When ordered Cd0.5Zn0.5O (P1) is calculated with DFT (PBEsol), the volume is 13.9 Å³ per atom.
When Ru3NiSi8 (Cmmm) is calculated with DFT (PBEsol), the volume is 14.3 Å³ per atom.
We ran DFT (PBEsol) on As3Fe2AlO9 (Cmmm) and found that its volume is 10.2 Å³ per atom.
When O3-sodium cobalt oxide (under 15 GPa pressure) is calculated with DFT (PBE) (remark: without LO-TO splitting), the highest zone-center phonon frequency is 609 cm⁻¹. Measurements on NaCoO2 (alpha, three-layer hexagonal cell, R-3m) at ambient pressure find a highest zone-centre phonon of 586.4 cm⁻¹ (powder, 300 K, Raman).
We ran PBE+D4 on Ga4Te3Se (P-6m2) (remark: doubtful: it includes the strain energy of another functional's geometry) and found that its formation energy is -0.33 eV per atom.
When tetragonal WSi2 (I4/mmm) is calculated with revPBE, the density of states within about 0.2 eV of the Fermi level is 0.091 states/eV per atom.
When ScGaO3 (R32) is calculated with DFT (PBE), the mean electron effective mass is 0.45 electron masses.
We ran DFT (r2SCAN) on CSiO4 (I41md) (+1.2% uniaxial strain along [110]) and found that its mean transverse strain is -0.475 %.
When caesium lead bromide (Amm2) is calculated with DFT (PBEsol), the energy relative to the Pnma structure is 10.15 meV/atom.
We ran PET-MAD-S 1.6 (machine-learned potential) on Ti2P4S (P-6m2) and found that its formation energy is -0.19 eV per atom.
When Li5InN2Te (P4/mmm) is calculated with PET-OMat-S (machine-learned potential), the formation energy is -0.42 eV per atom.
We ran BLYP+D3 on PbMg2SeTe2 (Imm2) (+2% strain along [010], no Poisson relaxation) (remark: doubtful) and found that its mean electron effective mass is 0.36 electron masses.